First-principles data

| crystal | space group | system | theory | result | expt. |
|---|---|---|---|---|---|
| CaMg5As4 | #164 | In_Mg (site 1 of 3), 1 in 35 | DFT (r2SCAN) | length of lattice vector a 4.314 Å; lattice parameter c 13.88 Å; average distance from the dopant site to its 6 nearest neighbors 3.012 Å; relative change in volume per atom 0.654 % | - |
| NbS2Br2 | - | sheet | hybrid DFT (HSE06) | length of lattice vector a 6.663 Å; lattice parameter b 11.34 Å; vertical distance between the top and bottom atoms 4.036 Å | - |
| tin disulfide (SnS2) | #166 | Ti_Sn (site 1 of 2), 1 in 12 | r2SCAN+rVV10 | length of lattice vector a 3.649 Å; lattice parameter c 53.56 Å; average distance from the dopant site to its 6 nearest neighbors 2.482 Å; relative change in volume per atom -0.948 % | - |
| LaYAgZn | #99 | - | DFT (r2SCAN) | length of lattice vector a 3.661 Å; lattice parameter c 7.473 Å | - |
| SrCa2Zn2 | #12 | - | DFT (r2SCAN) | length of lattice vector a 4.427 Å; lattice parameter b 16.60 Å; lattice parameter c 4.331 Å | - |
| CoAu2In2 | #156 | Li_Au (11-fold site), 1 in 12 | DFT (r2SCAN) | length of lattice vector a 4.485 Å; lattice parameter c 5.578 Å; average distance from the dopant site to its 11 nearest neighbors 2.847 Å | - |
| SrCuZn3 | #15 | Na_Sr, 1 in 6 | DFT (r2SCAN) | length of lattice vector a 6.239 Å; lattice parameter b 10.01 Å; lattice parameter c 6.132 Å; average distance from the dopant site to its 17 nearest neighbors 3.312 Å; relative change in volume per atom -1.333 % | - |
| Pt5Ag3 | #65 | Li_Ag (next to 2 Ag and 10 Pt), 16.7% Li | DFT (r2SCAN) | length of lattice vector a 7.798 Å; lattice parameter b 8.111 Å; lattice parameter c 3.949 Å; average distance from the dopant site to its 12 nearest neighbors 2.774 Å; relative change in volume per atom -1.673 % | - |
| CdSnZn2Te4 | I-4 | - | DFT (r2SCAN) | length of lattice vector a 6.607 Å; lattice parameter c 12.47 Å | - |
| full-Heusler Co2MnGa | - | Au_Ga, 1 in 8 | DFT (r2SCAN) | length of lattice vector a 5.726 Å; average distance from the dopant site to its 8 nearest neighbors 2.525 Å; relative change in volume per atom 2.585 % | - |
| Cs2Ni3S4 | #194 | Li_Ni, 1 in 12 | DFT (r2SCAN) | length of lattice vector a 5.856 Å; lattice parameter c 15.27 Å; average distance from the dopant site to its 4 nearest neighbors 2.408 Å; relative change in volume per atom 0.688 % | - |
| MgCd2ZnTe4 | #8 | - | hybrid DFT (HSE06) | length of lattice vector a 7.862 Å; lattice parameter b 4.542 Å; lattice parameter c 14.95 Å; crystallographic density Dx 5.134 g cm⁻³; average nearest-neighbor distance 2.761 Å; mean Mg–neighbor distance (4 nearest neighbors) 2.788 Å | - |
| Ti2Co3Al3 | #99 | Si_Al (12-fold site), 1 in 12 | DFT (r2SCAN) | length of lattice vector a 3.760 Å; lattice parameter c 7.378 Å; average distance from the dopant site to its 12 nearest neighbors 2.723 Å; relative change in volume per atom -0.678 % | - |
| YSc4AlN6 | #6 | - | DFT (r2SCAN) | length of lattice vector a 4.550 Å; lattice parameter b 4.556 Å; lattice parameter c 7.073 Å | - |
| barium metatantalate (BaTa2O6) | #162 | Ru_Ta, 16.7% Ru | hybrid DFT (HSE06) | length of lattice vector a 5.319 Å; lattice parameter c 5.705 Å; average distance from the dopant site to its 6 nearest neighbors 1.941 Å; relative change in volume per atom -0.808 % | - |
| Cs2PbSbH | #11 | - | DFT (r2SCAN) | length of lattice vector a 7.618 Å; lattice parameter b 4.701 Å; lattice parameter c 11.45 Å; crystallographic density Dx 4.907 g cm⁻³; average nearest-neighbor distance 2.616 Å; angle between the a and c axes of the conventional cell 100.6 deg | - |
| copper diphosphide (CuP2) | #14 | - | DFT-PBEsol | length of lattice vector a 5.743 Å; lattice parameter b 4.765 Å; lattice parameter c 7.438 Å | a = 5.8, b = 4.806, c = 7.526 Å (X-ray diffraction, on the paper's own axes) |
| Cu4Zn3 | #139 | Ga_Zn (next to 6 Cu and 8 Zn), 1 in 15 | DFT (r2SCAN) | length of lattice vector a 2.965 Å; lattice parameter c 19.77 Å; average distance from the dopant site to its 14 nearest neighbors 2.745 Å; relative change in volume per atom 0.387 % | - |
| HfPt2Ag | P4/mmm | - | DFT (r2SCAN) | length of lattice vector a 3.438 Å; lattice parameter c 5.743 Å | - |
| PtAgO2 | #10 | Hg_Ag (site 2 of 2), 1 in 6 | DFT (r2SCAN) | length of lattice vector a 6.317 Å; lattice parameter b 3.094 Å; lattice parameter c 6.345 Å; average distance from the dopant site to its 2 nearest neighbors 2.254 Å; relative change in volume per atom 1.514 % | - |
| orthorhombic strontium stannate | #62 | Na_Sr, 1 in 8 | DFT (r2SCAN) | length of lattice vector a 5.717 Å; lattice parameter b 8.078 Å; lattice parameter c 5.716 Å; average distance from the dopant site to its 8 nearest neighbors 2.749 Å; relative change in volume per atom -0.422 % | - |
| TiNb2Mo3 | #123 | Cr_Nb, 1 in 8 | DFT (r2SCAN) | length of lattice vector a 3.182 Å; lattice parameter c 9.534 Å; average distance from the dopant site to its 8 nearest neighbors 2.708 Å; relative change in volume per atom -1.569 % | - |
| In3Ga2P3Sb2 | Cm | - | hybrid DFT (HSE06) | length of lattice vector a 13.99 Å; lattice parameter b 4.226 Å; lattice parameter c 10.34 Å; crystallographic density Dx 5.103 g cm⁻³; average nearest-neighbor distance 2.510 Å; angle between the a and c axes of the conventional cell 119.1 deg | - |
| chalcopyrite copper gallium sulfide | - | C_S, 1 in 16 | DFT (r2SCAN) | length of lattice vector a 5.287 Å; lattice parameter c 10.37 Å; average distance from the dopant site to its 4 nearest neighbors 1.935 Å; relative change in volume per atom -2.547 % | - |